DFT results

When CaMg₂As₂ (#164) is calculated with DFT-r2SCAN, the electronic contribution to the dielectric constant is 7.67, the phonon contribution to the static permittivity is 6.33, the refractive index n is 2.77, the birefringence is 0.062, the sub-bandgap reflectance is 0.220 and the electronic polarisability is 19.2 Å³ per formula unit.

We ran DFT-HSE06 on Mg₆ZnVO₈ (#123) and found that its electronic contribution to the dielectric constant is 3.41, its refractive index n is 1.85, its birefringence is 0.013, its sub-bandgap reflectance is 0.088 and its electronic polarisability is 16.1 Å³ per formula unit.

We ran DFT-r2SCAN on 2H-SiC (P63mc) and found that its electronic contribution to the dielectric constant is 6.59, its phonon contribution to the static permittivity is 3.41, its refractive index n is 2.57, its birefringence is 0.066, its sub-bandgap reflectance is 0.193 and its electronic polarisability is 3.21 Å³ per formula unit. In the lab, it shows an electronic permittivity of 6.84 (2H, along c) and a refractive index of 2.6686 (2H, at 500 nm). In the lab, SiC (6-layer polytype, P63mc) shows a size of the birefringence of 0.043 (at 589 nm, Thibault's sodium-light value).

When Sr2Sb2O2S3 (C2/m) is calculated with DFT-r2SCAN (remark: has imaginary modes), the electronic contribution to the dielectric constant is 7.85, the refractive index n is 2.80, the birefringence is 1.193, the sub-bandgap reflectance is 0.225, the electronic polarisability is 32.9 Å³ per formula unit and the highest infrared-active longitudinal optical mode frequency is 661 cm^-1.

When MgMnGeO₄ (#62) is calculated with r2SCAN+U and HSE06, the electronic contribution to the dielectric constant is 3.21, the phonon contribution to the static permittivity is 5.37, the refractive index n is 1.79, the birefringence is 0.036, the sub-bandgap reflectance is 0.081 and the electronic polarisability is 8.25 Å³ per formula unit.

We ran DFT-r2SCAN on BiCuOSe (P4/nmm) and found that its electronic contribution to the dielectric constant is 12.9, its phonon contribution to the static permittivity is 90.8, its refractive index n is 3.60, its birefringence is 0.260, its sub-bandgap reflectance is 0.319 and its electronic polarisability is 13.2 Å³ per formula unit.

We ran r2SCAN+U on Mg₆NiO₈ (#225) and found that its electronic contribution to the dielectric constant is 3.66, its phonon contribution to the static permittivity is 4.77, its refractive index n is 1.91, its birefringence is 0.000, its sub-bandgap reflectance is 0.098 and its electronic polarisability is 16.2 Å³ per formula unit.

When BaCoIrO6 (P312) is calculated with DFT-HSE06, the electronic contribution to the dielectric constant is 7.33, the refractive index n is 2.71, the birefringence is 0.972, the sub-bandgap reflectance is 0.212 and the electronic polarisability is 20.5 Å³ per formula unit.

When gamma-Sr₂GeSe₄ is calculated with DFT-HSE06, the electronic contribution to the dielectric constant is 5.37, the refractive index n is 2.32, the birefringence is 0.075, the sub-bandgap reflectance is 0.158 and the electronic polarisability is 28.5 Å³ per formula unit.

When Eu₄OBr₆ (#186) is calculated with r2SCAN+rVV10 and HSE06, the electronic contribution to the dielectric constant is 3.75, the phonon contribution to the static permittivity is 4.73, the refractive index n is 1.94, the birefringence is 0.019, the sub-bandgap reflectance is 0.102 and the electronic polarisability is 34.8 Å³ per formula unit.

When AuIrF₆ (#2) is calculated with DFT-HSE06, the electronic contribution to the dielectric constant is 3.88, the refractive index n is 1.97, the birefringence is 0.513, the sub-bandgap reflectance is 0.107 and the electronic polarisability is 13.3 Å³ per formula unit.

We ran r2SCAN and r2SCAN+rVV10 on Cs₃Lu₂Cl₉ (#167) and found that its electronic contribution to the dielectric constant is 2.82, its phonon contribution to the static permittivity is 3.34, its refractive index n is 1.68, its birefringence is 0.000, its sub-bandgap reflectance is 0.064 and its electronic polarisability is 38.4 Å³ per formula unit.

When C₈H₇O₉Tb (#2) is calculated with r2SCAN and r2SCAN+rVV10, the electronic contribution to the dielectric constant is 2.80, the phonon contribution to the static permittivity is 2.59, the refractive index n is 1.67, the birefringence is 0.104, the sub-bandgap reflectance is 0.063 and the electronic polarisability is 20.6 Å³ per formula unit.

We ran DFT-HSE06 on K2PbNi(NO2)6 (Fm-3) and found that its electronic contribution to the dielectric constant is 2.83, its refractive index n is 1.68, its birefringence is 0.000, its sub-bandgap reflectance is 0.065 and its electronic polarisability is 26.6 Å³ per formula unit.

When Cs₂Pt₃S₄ (#69) is calculated with DFT-HSE06, the electronic contribution to the dielectric constant is 5.49, the refractive index n is 2.34, the birefringence is 0.513, the sub-bandgap reflectance is 0.161 and the electronic polarisability is 33.7 Å³ per formula unit.

We ran DFT-HSE06 on wolframite-type nickel(II) molybdate and found that its electronic contribution to the dielectric constant is 5.53, its refractive index n is 2.35, its birefringence is 0.185, its sub-bandgap reflectance is 0.163 and its electronic polarisability is 9.15 Å³ per formula unit.

We ran DFT-HSE06 on MgZn₂N₂ (#164) and found that its electronic contribution to the dielectric constant is 6.33, its refractive index n is 2.52, its birefringence is 0.156, its sub-bandgap reflectance is 0.186 and its electronic polarisability is 8.30 Å³ per formula unit.

When La₃YTi₄O₁₄ (#166) is calculated with DFT-r2SCAN (remark: has imaginary modes), the electronic contribution to the dielectric constant is 5.54, the refractive index n is 2.35, the birefringence is 0.000, the sub-bandgap reflectance is 0.163, the electronic polarisability is 39.8 Å³ per formula unit and the highest infrared-active longitudinal optical mode frequency is 695 cm^-1.

When KGaP₄O₁₂ (#12) is calculated with DFT-HSE06, the electronic contribution to the dielectric constant is 2.26, the refractive index n is 1.50, the birefringence is 0.015, the sub-bandgap reflectance is 0.041 and the electronic polarisability is 18.4 Å³ per formula unit.

We ran r2SCAN and HSE06 on Na₆CoSe₄ (#186) and found that its electronic contribution to the dielectric constant is 4.07, its phonon contribution to the static permittivity is 4.10, its refractive index n is 2.02, its birefringence is 0.034, its sub-bandgap reflectance is 0.114 and its electronic polarisability is 31.9 Å³ per formula unit.

We ran DFT-HSE06 on KMnP (P4/nmm) and found that its electronic contribution to the dielectric constant is 6.35, its refractive index n is 2.52, its birefringence is 0.426, its sub-bandgap reflectance is 0.186 and its electronic polarisability is 10.4 Å³ per formula unit.

We ran DFT-HSE06 on HfZrSeS5 (Pm) and found that its electronic contribution to the dielectric constant is 6.89, its refractive index n is 2.62, its birefringence is 0.499, its sub-bandgap reflectance is 0.201 and its electronic polarisability is 26.9 Å³ per formula unit.

When Rb₄PbBr₆ (#167) is calculated with r2SCAN and r2SCAN+rVV10, the electronic contribution to the dielectric constant is 2.99, the phonon contribution to the static permittivity is 4.20, the refractive index n is 1.73, the birefringence is 0.005, the sub-bandgap reflectance is 0.072 and the electronic polarisability is 39.2 Å³ per formula unit.

When Ba7Pd(BO3)6 (R-3) is calculated with DFT-r2SCAN, the electronic contribution to the dielectric constant is 3.72, the phonon contribution to the static permittivity is 8.01, the refractive index n is 1.93, the birefringence is 0.054, the sub-bandgap reflectance is 0.101 and the electronic polarisability is 53.4 Å³ per formula unit.